First-principles data

PBE run on Yb-Pt compound YbPt (#194) finished: mass per unit volume = 12.82 g/cm³, ΔE vs. competing phases = 29 meV/atom, cohesive energy = 4.62 eV/atom, DOS at EF = 2.03 per eV per atom
r²SCAN+rVV10 run on hafnium trifluoride (HfF3) (#193) finished: mass per unit volume = 6.92 g/cm³, ΔE vs. competing phases = 545 meV/atom, cohesive energy = 5.65 eV/atom, DOS at EF = 0.04 per eV per atom
r²SCAN+U run on PbCoCl4 (lead cobalt chloride) (#122) finished: mass per unit volume = 4.02 g/cm³, ΔE vs. competing phases = 42 meV/atom
PBE run on elpasolite K2LiAlF6 (#225) finished: net spin moment = 0.00 μB/atom
r²SCAN+U run on CuFeF6 (copper iron fluoride) (#201) finished: mass per unit volume = 3.88 g/cm³, ΔE vs. competing phases = 6 meV/atom
HSE06 run on LaHfO2N (I212121) finished: net spin moment = 0.00 μB/atom
the RPA on the volume (on PBEsol's orbitals) run on lithium metasilicate (Li2SiO3) (#36) finished: RPA equilibrium volume = 9.86 Å3/atom; vs experiment: volume = 9.83 Å³/atom (298 K, diffraction)
r2SCAN run on Ir-Cu compound Ir2Cu (#187) finished: shear modulus G = 137 GPa, Young's modulus (Y) = 354 GPa
HSE06 run on Cs2PbSnI6 (R3) finished: formation energy per atom = -1.06 eV/atom
PBE run on Tm-Ni-Al compound TmNiAl2 (#63) (remark: 4f moments left out) finished: net spin moment = 0.00 μB/atom
r2SCAN run on Mg3CrSe4 (magnesium chromium selenide) (#221) finished: net spin moment = 0.50 μB/atom
rev-vdW-DF2 run on SiF3 (C2/m) finished: net spin moment = 0.00 μB/atom